Calculated properties

Cd<sub>3</sub>Hg<sub>2</sub>SSe<sub>5</sub>Zn (#156); HSE06; theoretical energy gap: 0.64 eV
scandium indium nitride (ScInN<sub>2</sub>) (#123); WC; theoretical energy gap: 0.59 eV
Hg6PAs (P-6m2), on the lattice of Ag6PAs; LDA; theoretical energy gap: 0.00 eV
lithium aluminum disulfide (LiAlS<sub>2</sub>) (#47); PBE+D3(BJ); theoretical energy gap: 0.67 eV
alpha-Ga<sub>4</sub>GeO<sub>8</sub>, [010]–[001] shear strain: +2.25%; HSE06@PBE; theoretical energy gap: 4.08 eV
Cd2ZnS3 (P3m1); GGA-PBEsol; theoretical energy gap: 1.14 eV
In2GaAlSb4 (Pm), -0.8% biaxial strain in the (100) plane; HSE06@PBE; theoretical energy gap: 0.78 eV
rhenium manganese silicide (ReMn<sub>2</sub>Si) (#225); LDA; theoretical energy gap: 0.00 eV
RhIrAl2 (Fm-3m); r²SCAN; theoretical energy gap: 0.00 eV
GaInSSe, freestanding sheet, under an in-plane biaxial strain of -0.5%; HSE06@PBE; theoretical energy gap: 2.17 eV
Cu3NbSe2S2 (Cmm2), +1% biaxial strain in the (001) plane; LDA; theoretical energy gap: 1.38 eV
gallium aluminum antimonide (Ga<sub>5</sub>AlSb<sub>6</sub>) (#156), under 4.5 GPa pressure; r²SCAN+rVV10; theoretical energy gap: 0.83 eV
hafnia (HfO<sub>2</sub>) (#164); GW (G₀W₀@PBE); theoretical energy gap: 6.37 eV [experiment: HfO2 (amorphous): band gap = 5.7 eV (electron energy loss spectroscopy)]
TaNbN2 (Pm), -2% uniaxial strain along [100]; GGA-PBEsol; theoretical energy gap: 0.00 eV
tungsten molybdenum sulfide (WMoS<sub>4</sub>), freestanding sheet, in-plane uniaxial ε = -0.75%, ⊥ shortest lattice translation; GGA-PBEsol; theoretical energy gap: 1.84 eV
NbTiMoN3 (Amm2), +1.6% biaxial strain in the (001) plane; LAK; theoretical energy gap: 0.00 eV
yttrium scandium indium nitride (YSc<sub>4</sub>InN<sub>6</sub>) (#8), +1% equibiaxial strain in (100); HSE06; theoretical energy gap: 1.50 eV
c-boron nitride, +2% equibiaxial strain in (001); LDA; theoretical energy gap: 3.88 eV [experiment: unstrained BN (cubic, F-43m): band gap = 6.4 eV]
germania (GeO<sub>2</sub>) (#87); HSE06@PBE; theoretical energy gap: 4.42 eV [experiment: GeO2 (rutile, P42/mnm): band gap = 4.68 eV (10 K, optical absorption)]
magnesium zinc oxide (MgZnO<sub>2</sub>) (#8); HSE06@PBE; theoretical energy gap: 3.73 eV [experiment: MgZnO2 (alloy, P63mc): band gap = 4.5 eV (film)]
SSeZn<sub>2</sub> (#156); GW (G₀W₀@PBEsol); theoretical energy gap: 2.61 eV
Li<sub>2</sub>NbPS<sub>6</sub> (#146), ε_[1-100] = +2%, uniaxial; PBE0@PBE; theoretical energy gap: 2.14 eV
Mg7PbSe6Te2 (Amm2), -1.2% uniaxial strain along [001]; PBE+D3(BJ); theoretical energy gap: 1.99 eV
SiS2-type beryllium chloride, -1% equibiaxial strain in (100); HSE06; theoretical energy gap: 7.89 eV